First-principles data

Formula & Space group & Case & Functional & Calculated band gap [eV] & measured \\
\hline
Hg₂B₂O₅ & P-1, no. 2 & - & HSE06@PBE & 4.15 & - \\
HfZr₂NbO₈ & P-4m2, no. 115 & - & LAK & 0.00 & - \\
CdHgS2 & Pmm2 & -3% biaxial strain in the (100) plane & DFT (PBE) & 0.17 & - \\
ceria (CeO₂) & Fm-3m, no. 225 & - & PBE0 & 4.20 & band gap = 3.23 eV (fluorite, diffuse reflectance) \\